Computed values

| formula | space group | theory | result | observed |
|---|---|---|---|---|
| EuPdTl2 | Cmcm | DFT (PBEsol) | a-axis resistivity at room temperature 25 μΩ cm; electrical resistivity along the c axis at room temperature 28 μΩ cm | - |
| Hf3Ge2 | P4/mbm | r2SCAN meta-GGA | a-axis resistivity at room temperature 47 μΩ cm; electrical resistivity along the c axis at room temperature 41 μΩ cm | resistivity 110 μΩ cm (polycrystal, 293 K, four-probe) |
| HoZn2 | Imma | r2SCAN meta-GGA | a-axis resistivity at room temperature 24 μΩ cm; 300 K resistivity in the b direction 34 μΩ cm; electrical resistivity along the c axis at room temperature 38 μΩ cm | - |
| NdCoSi2 | Cmcm | r2SCAN meta-GGA | a-axis resistivity at room temperature 31 μΩ cm; 300 K resistivity in the b direction 100 μΩ cm; electrical resistivity along the c axis at room temperature 22 μΩ cm | - |
| BaZnIn2Sn | I4mm | r2SCAN meta-GGA | a-axis resistivity at room temperature 26 μΩ cm; electrical resistivity along the c axis at room temperature 61 μΩ cm | - |
| CaIr2Si2 | I4/mmm | PBEsol + spin-orbit coupling | a-axis resistivity at room temperature 14 μΩ cm; electrical resistivity along the c axis at room temperature 10 μΩ cm | - |
| LaNiZn | P-62m | r2SCAN meta-GGA | a-axis resistivity at room temperature 92 μΩ cm; electrical resistivity along the c axis at room temperature 53 μΩ cm | - |
| kotulskite (palladium monotelluride) | P6_3/mmc | PBEsol + spin-orbit coupling | a-axis resistivity at room temperature 31 μΩ cm; electrical resistivity along the c axis at room temperature 22 μΩ cm | resistivity 61.7 μΩ cm (NiAs-type hexagonal, single crystal, 300 K, four-probe resistivity) |
| EuRhSi3 | I4mm | DFT (PBEsol) | a-axis resistivity at room temperature 20 μΩ cm; electrical resistivity along the c axis at room temperature 47 μΩ cm | - |
| BaSrGa2Ge2 | P63/mmc | r2SCAN meta-GGA | a-axis resistivity at room temperature 130 μΩ cm; electrical resistivity along the c axis at room temperature 140 μΩ cm | - |
| SrPd4B | Pnma | r2SCAN meta-GGA | a-axis resistivity at room temperature 12 μΩ cm; 300 K resistivity in the b direction 25 μΩ cm; electrical resistivity along the c axis at room temperature 36 μΩ cm | - |
| TaW3 | P4/mmm | r2SCAN meta-GGA | a-axis resistivity at room temperature 4.2 μΩ cm; electrical resistivity along the c axis at room temperature 4.2 μΩ cm | - |